{"compound": "KI", "system": "nanosheet, on the lattice of TlI", "method": "GGA-PBEsol", "wavenumber of the lowest-lying optical phonon at the Brillouin zone centre (negative if imaginary) [cm-1]": 23.92}
{"compound": "Ga5AlP2As4", "space_group": "R3", "system": "at 2 GPa", "method": "GGA-PBEsol", "me* [m_0]": 0.13}
{"compound": "YAlO3", "space_group": "No. 74", "system": "+1.5% uniaxial strain along [001]", "method": "SevenNet-0 (machine-learned potential)", "strain energy per atom [meV atom⁻¹]": 2.206, "uniaxial stress σ (positive in tension) [GPa]": 4.523}
{"compound": "rutile NbO2", "measured": "formation enthalpy -797 kJ/mol (rutile type)", "method": "GGA-PBE", "formation energy from the elements [eV/atom]": -2.54}
{"compound": "4H-SiC", "space_group": "P63mc", "system": "+1.6% biaxial strain in the (11-20) plane", "measured": "unstrained SiC (4H, P63mc): hole mass 1 m_e (300 K)", "method": "PBE+rVV10L", "hole effective mass mh* harmonically averaged over directions [m_0]": 0.660}
{"compound": "Cu2ScGaO4", "space_group": "P-3m1", "method": "GGA-PBE", "remark": "doubtful", "hole effective mass mh* harmonically averaged over directions [m_0]": 1.363}
{"compound": "In2GaAlS6", "space_group": "R3", "system": "R3 order with 88% unlike pairs", "method": "LDA", "me* [m_0]": 0.10}
{"compound": "MgSiO3", "space_group": "R3c", "system": "-1.6% uniaxial strain along [1-100]", "measured": "unstrained MgSiO3 (R-3): highest zone-centre phonon 802 cm⁻¹ (powder, 293 K, Raman spectroscopy)", "method": "rigid-ion Morse (force field)", "remark": "without LO-TO splitting", "top zone-centre optical mode [cm-1]": 954}